We ran DFT-HSE06 on GeSc2SeTe3 (Imm2) (at p = 1 GPa) and found that its theoretical band gap is 0.73 eV.
We ran DFT-PBEsol on spinel zinc chromite ((001) biaxial strain, ε = +2.4%) (remark: not the ground state) and found that its theoretical band gap is 0.80 eV.
When RbO3Br (R3m) is calculated with GW (G0W0 from PBE), the theoretical band gap is 6.76 eV.
We ran DFT-HSE06 on Li2GeWO6 (P4/m) and found that its theoretical band gap is 2.98 eV.
We ran HSE06@PBE on ordered Ga0.25Al0.75As (Amm2) and found that its theoretical band gap is 1.88 eV. In experiments on Ga0.25Al0.75As (alloy, F-43m), the band gap is 2.0 eV (300 K, indirect, Schottky barrier photoresponse).
When a 2D form of MoReS4 (under an in-plane biaxial strain of +4%) is calculated with PBE+SOC, the theoretical band gap is 0.00 eV.
When In5N2P3 (Cm) (-3% biaxial strain in the (11-20) plane, other dimensions held) is calculated with TPSS, the theoretical band gap is 0.00 eV.
When wurtzite lithium chloride is calculated with HSE06@PBE, the theoretical band gap is 7.28 eV. Experimentally, LiCl (rock salt, Fm-3m) has a band gap of 9.4 eV (mostly low-temperature values).
We ran DFT-PBEsol on Y2GaN3 (I4/mmm) and found that its theoretical band gap is 0.60 eV.
When rock-salt scandium monosulfide (Fm-3m) (+4.5% biaxial strain in (111), no Poisson relaxation) is calculated with DFT-r2SCAN, the theoretical band gap is 0.00 eV. In experiments on unstrained ScS (Fm-3m), the band gap is 0 eV (a metal, no gap).
We ran PW91 on a sheet of FeZrPTe2 and found that its theoretical band gap is 0.00 eV.
When KMgNiO6I (P312) ((0001) biaxial strain, ε = +3.6%) is calculated with HSEsol, the theoretical band gap is 3.77 eV.